## CsDyCdSe3 (Cmcm, orthorhombic)
rev-vdW-DF2 results
formation energy: -1.39 eV atom⁻¹

## tetragonal zircon bismuth vanadate
optB86b-vdW results
formation energy: -2.11 eV atom⁻¹

## alpha-quartz germanium dioxide (P3_121, trigonal)
PBE results
formation energy: -1.58 eV atom⁻¹
measured: formation enthalpy -551 kJ/mol (hexagonal, 298 K)

## boron carbide (B4C) (Cm, monoclinic)
LDA results
formation energy: -0.11 eV atom⁻¹
measured: B4C (R-3m): formation enthalpy -17.1 kcal/mol (298 K)

## KF (Fm-3m)
LDA results
formation energy: -2.92 eV atom⁻¹
measured: formation enthalpy -567.3 kJ/mol (298 K)

## BaHgSe2 (Pmc21)
r2SCAN+rVV10 results
formation energy: -1.36 eV atom⁻¹

## orthorhombic copper germanate
r²SCAN results
formation energy: -1.36 eV atom⁻¹

## klockmannite copper(II) selenide (P6_3/mmc, hexagonal)
r²SCAN results
formation energy: -0.18 eV atom⁻¹
measured: formation enthalpy -39.5 kJ/mol, or -0.205 eV/atom (α, 298.15 K, direct synthesis calorimetry)

## alpha-cesium antimony chloride (P321, trigonal)
PBE results
formation energy: -1.47 eV atom⁻¹

## bismuth telluroiodide (BiTeI) (P3m1, trigonal)
r2SCANh results
formation energy: -0.42 eV atom⁻¹
measured: formation enthalpy -82.58 kJ/mol (298 K, EMF data of Aliev and Babanly 2008)

## thallium tetrathiophosphate (Tl3PS4) (Pnma, orthorhombic)
HSE06 results
formation energy: -0.48 eV atom⁻¹

## lithium hydroxide (LiOH) (P4/nmm, tetragonal)
HSE06 results
formation energy: -1.61 eV atom⁻¹
measured: formation enthalpy -487.4 kJ/mol (powder, 298.15 K, solution calorimetry in water)

## LaAu (Pnma, orthorhombic)
r²SCAN results
formation energy: -0.89 eV atom⁻¹

## dimorphite (As4S3) (Pnma)
optB86b-vdW results
formation energy: -0.10 eV atom⁻¹

## thallium arsenic selenide (Tl3AsSe3) (R3m, rhombohedral)
MS2 results
formation energy: -0.28 eV atom⁻¹

## IrGe (Pnma)
rev-vdW-DF2 results
formation energy: -0.28 eV atom⁻¹
measured: formation enthalpy -66.21 kJ/mol (direct synthesis calorimetry)

## rutile NiF2 (P42/mnm)
HSEsol results
formation energy: -2.44 eV atom⁻¹
measured: formation enthalpy -651.4 kJ/mol (298 K)

## Fe2BP3O12 (P6_3/m, hexagonal)
PBE+U results
formation energy: -2.35 eV atom⁻¹

## Na2Ta4O11 (R-3c)
HSE06 results
formation energy: -2.83 eV atom⁻¹

## β-iron monoboride (Pnma, orthorhombic)
rev-vdW-DF2 results
formation energy: -0.38 eV atom⁻¹
measured: formation enthalpy -71.1 kJ/mol (orthorhombic, 298.15 K)

## perovskite barium zirconium sulfide
BEEF-vdW results
formation energy: -1.91 eV atom⁻¹

## RhSn2 (I4/mcm, tetragonal)
rev-vdW-DF2 results
formation energy: -0.40 eV atom⁻¹

## tetragonal Na3PS4 (P-421c)
r2SCAN+rVV10 results
formation energy: -1.06 eV atom⁻¹

## matlockite-type strontium fluorochloride (P4/nmm, tetragonal)
B3LYP results
formation energy: -3.54 eV atom⁻¹

## AlB2-type ZrB2 (P6/mmm)
HSE06 results
formation energy: -1.11 eV atom⁻¹
measured: formation enthalpy -76 kcal/mol

## NdPt2 (Fd-3m)
PBEsol results
formation energy: -1.05 eV atom⁻¹
measured: formation enthalpy -293.8 kJ/mol (powder, direct synthesis calorimetry)

## B1 rubidium bromide
r2SCAN+D3 results
formation energy: -2.00 eV atom⁻¹
measured: formation enthalpy -394.6 kJ/mol (cubic, 298 K)

## Li(H2SeO3)(HSeO3) (Pc)
LAK results
formation energy: -1.13 eV atom⁻¹
measured: formation enthalpy -1371.7 kJ/mol, or -1.1847 eV/atom (single crystal, 298.15 K, solution calorimetry)

## Sr2Bi2O5 (Pnma)
PBE results
formation energy: -1.96 eV atom⁻¹

## thallium lead iodide (TlPbI3) (Cmcm, orthorhombic)
B3LYP results
formation energy: -0.81 eV atom⁻¹

## tetragonal trinickel phosphide
r2SCAN+D3 results
formation energy: -0.47 eV atom⁻¹
measured: formation enthalpy -200.2 kJ/mol, or -0.5187 eV/atom (298 K, relative to white phosphorus)

## cobalt chromite spinel
BEEF-vdW results
formation energy: -1.73 eV atom⁻¹
measured: formation enthalpy -2.119 eV/atom (298 K)